DFT results

- B1 Ga1 N1 P1 (space group P3m1, #156), at 15 GPa: GW (G0W0 from PBE) calculated band-gap energy 1.7 eV
- Hf1 S2 Se2 Ti1, nanosheet, uniaxial Δa/a$_{0}$ = +0.8%, with a the shortest lattice vector: r2SCAN meta-GGA calculated band-gap energy 0.4 eV
- Al1 La1 O3 (space group Imma, #74): HSE06@PBE calculated band-gap energy 5.5 eV [experimental value: Al1 La1 O3 (amorphous): band gap = 5.6 eV]
- LuScSi2O7 (space group C2), +1.6% biaxial strain in the (010) plane: DFT (PBEsol) calculated band-gap energy 4.7 eV
- Ti2WCN2 (space group P3m1): DFT (PBE) calculated band-gap energy 0.0 eV
- B6 N5 P1 (space group R32, #155): HSE06@PBE calculated band-gap energy 2.6 eV
- GaN (space group P63/mmc), on the lattice of AlN: GW (G0W0 from LDA) calculated band-gap energy 3.5 eV [experimental value: unstrained GaN (P63mc): band gap = 3.36 eV (bulk)]
- ordered Mg$_{0.6}$Zn$_{0.4}$Se (space group I4/mmm, #139): r²SCANh calculated band-gap energy 1.0 eV
- Mn1 Se1 (space group R$\bar{3}$m, #166), (0001) biaxial strain, ε = -2%: WC calculated band-gap energy 0.3 eV [experimental value: unstrained Mn1 Se1 (NaCl type, Fm-3m): band gap = 2.5 eV]
- MoPtS4 (space group C2/m): optB88-vdW calculated band-gap energy 0.0 eV
- Sc3InN4 (space group Pm-3m): DFT (PBE) calculated band-gap energy 0.5 eV
- wurtzite AlAs: GW (G0W0 from PBEsol) calculated band-gap energy 2.4 eV [experimental value: AlAs (cubic, F-43m): band gap = 2.16 eV (indirect)]
- B4As3Sb (space group Cm), -2% biaxial strain in the (001) plane: HSE06@PBE calculated band-gap energy 1.2 eV
- As5 Ga6 P1 (space group Cm, #8): DFT (PBEsol) calculated band-gap energy 0.4 eV
- Cu2TlSe2O10 (space group C2/m), +3% biaxial strain in the (001) plane, other dimensions held: DFT (PBEsol) calculated band-gap energy 0.0 eV
- Ge1 O6 Si2 (space group C222, #21), (001) biaxial strain, ε = -1%: HSE06@PBE calculated band-gap energy 6.7 eV
- O6 Pb2 Zr1 (space group C222, #21): PW91 calculated band-gap energy 1.5 eV
- O6 Si2 Ti1 (space group C222, #21), -2.4% uniaxial deformation along [010]: GW (G0W0 from PBE) calculated band-gap energy 7.1 eV
- ordered GaP$_{0.5}$As$_{0.5}$ (space group P$\bar{4}$m2, #115), lattice fixed to that of Al$_{2}$PAs: DFT-LDA calculated band-gap energy 1.0 eV [experimental value: unstrained GaP0.5As0.5 (alloy, F-43m): band gap = 2.0 eV (300 K)]
- Lu1 Ti5 (space group P6/mmm, #191): LDA (VWN) calculated band-gap energy 0.0 eV
- SnGe4SeTe4 (space group Cm): r²SCAN+rVV10 calculated band-gap energy 0.6 eV
- As1 Ga2 N1 (space group P3m1, #156), (10$\bar{1}$0) biaxial strain, ε = +1%: PBE+D3 calculated band-gap energy 0.0 eV
- NbP (space group P63/mmc), started as NiAs type: DFT (PBEsol) calculated band-gap energy 0.0 eV [experimental value: NbP (non-centrosymmetric tetragonal, I41md): band gap = 0 eV (metallic, no gap)]
- CuGaSSe (space group Cc), +0.75% biaxial strain in the (001) plane: r²SCAN+rVV10 calculated band-gap energy 0.6 eV [experimental value: unstrained CuGaSSe (I-42d): optical gap = 1.92 eV (absorption)]
- Pt3 S1 Se5 (space group P3m1, #156): PBE0 calculated band-gap energy 0.0 eV
- Ba1 Cl2 (space group Pnma, #62): DFT-LDA calculated band-gap energy 4.8 eV
- Au1 O2 Pb1 (space group P6$_{3}$/mmc, #194): MS2 calculated band-gap energy 0.0 eV
- Al1 B3 N4 (space group Pmm2, #25), at 3 GPa: GFN1-xTB (tight binding) calculated band-gap energy 0.4 eV
- Mo1 Se4 Ti1 (space group P$\bar{6}$m2, #187): PBE+D3(BJ) calculated band-gap energy 0.0 eV
- ordered Hg$_{0.5}$Zn$_{0.5}$Se (space group P3m1, #156): r²SCANh calculated band-gap energy 0.8 eV
- Co2 Pd1 (space group Immm, #71), (001) biaxial strain, ε = -3%: DFT (PBE) calculated band-gap energy 0.0 eV
- Al1 B3 N3 P1 (space group Pmm2, #25), at 3 GPa: HSE06@PBE calculated band-gap energy 2.0 eV